Compound & Space group & System & Method & Remark & Volume [Å³ per atom] & experiment \\
\hline
HfFeSb3 & Pbcm & - & DFT-PBE & - & 21.0 & - \\
Sc3GaO6 & R3 & - & r2SCAN+D3(BJ)-ATM & - & 11.8 & - \\
ZrTiSi2 & Pmc21 & -1% uniaxial strain along [100] & CHGNet 0.3.0 (machine-learned potential) & - & 16.5 & - \\
ZrSn3Se8 & P-3m1 & - & rev-vdW-DF2 & - & 26.7 & - \\
B2 TiPt & - & - & EAM (force field) & - & 16.7 & volume 16.26 Å³/atom (diffraction) \\
ordered Al0.5In0.5N & R3m & (0001) in-plane biaxial strain of +2% & DFT-PBEsol & - & 13.3 & - \\
RbPbI2Br & P4/mmm & at 4 GPa & DFT-PBEsol & - & 39.3 & - \\
hexagonal GeO2 & - & - & PET-MAD-S 1.6 (machine-learned potential) & - & 13.7 & volume 13.53 Å³/atom (diffraction) \\
ordered Sn0.125Si0.875 & R3 & - & CHGNet 0.3.0 (machine-learned potential) & - & 20.3 & - \\
TaNbVN3 & P-6 & +3% biaxial strain in the (11-20) plane & DFT-PBEsol & - & 10.9 & - \\
CdZnSe2 & P-4m2 & - & rev-vdW-DF2 & - & 26.4 & - \\
TlH & Fm-3m & - & DFT-PBE & - & 19.1 & - \\
In2O3 & C2/m & - & DFT-PBEsol & - & 13.2 & In2O3 (R-3c): volume 12.61 Å³/atom (diffraction) \\
wurtzite CdTe & P63mc & - & DFT (LDA) & - & 33.1 & CdTe (F-43m): volume 34.01 Å³/atom (diffraction) \\
Sr2NbTiO6 & P4/mmm & (100) in-plane biaxial strain of +3% & rev-vdW-DF2 & - & 13.4 & - \\
γ-GaSe & - & (0001) in-plane biaxial strain of -2% & SevenNet-0+D3(BJ) (machine-learned potential) & - & 24.0 & unstrained GaSe (P63/mmc): volume 24.24 Å³/atom (diffraction) \\
ordered Si0.5Ge0.5 & Pmm2 & (001) in-plane biaxial strain of +1.5% & Tersoff (force field) & - & 21.6 & - \\
Sn2Si4CGe5 & Cm & P = 6 GPa & GFN1-xTB (tight binding) & doubtful: the cells may differ in a second way, such as a distortion that only some of them made, so their differences needn't come from the stated change & 20.1 & - \\
GaN & P-6m2 & - & DFT-PBE & - & 10.3 & GaN (P63mc): volume 11.52 Å³/atom (diffraction) \\
LiCrO2 & C2/m & - & DFT-r2SCAN & - & 8.7 & LiCrO2 (R-3m): volume 8.76 Å³/atom (diffraction) \\
ordered PbS0.2Te0.8 & I4/mmm & P = 1 GPa & DFT-PBE & - & 33.1 & - \\
ordered Ta0.25Nb0.75Se2 & P2/m & (100) in-plane biaxial strain of +1.5% & GFN1-xTB (tight binding) & - & 18.8 & - \\
AuInSeTe & P3m1 & P = 2 GPa & DFT-PBE & - & 30.2 & - \\
ordered NiPtGe0.5Si1.5 & Pm & - & DFT-PBE & - & 14.3 & - \\
ordered Sn0.25Ge0.125Si0.625 & Pm & (100) in-plane biaxial strain of +1.5% & DFT-r2SCAN & - & 24.3 & - \\
Ni5Zn4Ga & P4/m & - & DFT-PBE & - & 12.2 & - \\
Pb2SnS2Te & I4mm & - & DFT-PBE & - & 30.7 & - \\
Ta2SbVO10 & Pm & - & DFT (LDA) & - & 11.5 & - \\
Sr2ScTaO6 & P4/mmm & - & SevenNet-l3i5+D3(BJ) (machine-learned potential) & - & 13.4 & - \\
ordered Ga0.4Al0.6P0.4As0.6 & Cm & (001) in-plane biaxial strain of +3.6% & GFN1-xTB (tight binding) & - & 22.9 & - \\
Rb4PCl & P-6m2 & P = 2 GPa & PW91 & - & 33.0 & - \\
RuSe2 & Pnnm & - & DFT-PBEsol & - & 18.0 & RuSe2 (Pa-3): volume 17.41 Å³/atom (diffraction) \\